First-principles data

DFT (PBE) predicts that ordered Hf0.25Zr0.25Ti0.5N in Cmmm has an average volume per atom of 10.9 Å³ per atom.
CHGNet 0.3.0 (machine-learned potential) gives hexagonal diamond silicon ([1-100] axis strained uniaxially by +2.4%) an average volume per atom of 20.7 Å³ per atom. In the lab, unstrained Si (Fd-3m) shows a volume of 20.02 Å³/atom (298 K, diffraction).
DFT (PBE) predicts that Cu in Fm-3m has an average volume per atom of 12.1 Å³ per atom. In experiments on Cu (Fm-3m), the volume is 11.79 Å³/atom (293 K, diffraction).
MACE-MPA-0 (machine-learned potential) predicts that CdZnO2 in R-3m has an average volume per atom of 11.8 Å³ per atom.
PET-OMat-S (machine-learned potential) gives Pd2AuIn in Fm-3m an average volume per atom of 17.2 Å³ per atom.
DFT (PBEsol) predicts that In3P2Sb in P3m1 (+2% biaxial strain in the (0001) plane) has an average volume per atom of 28.9 Å³ per atom.
PBE+rVV10L gives SiC (silicon carbide) in P3m1 an average volume per atom of 10.5 Å³ per atom. When SiC (27-layer polytype, R3m) is measured, the volume is 10.34 Å³/atom (diffraction).
PBE+D3(BJ) predicts that MoReS2Se2 in P-6m2 (+1.2% biaxial strain in the (0001) plane) has an average volume per atom of 18.2 Å³ per atom.
MACE-MPA-0 (machine-learned potential) predicts that TaNbSe5 in I4mm has an average volume per atom of 40.5 Å³ per atom.
DFT (PBEsol) gives B1 lead(II) selenide an average volume per atom of 28.3 Å³ per atom. As measured, it has a volume of 28.45 Å³/atom (120 K, diffraction).
PBE+D3(BJ) predicts that In5Sb4Bi in R3m has an average volume per atom of 36.0 Å³ per atom.
GFN1-xTB (tight binding) gives In2AlP3 in P3m1 an average volume per atom of 24.7 Å³ per atom.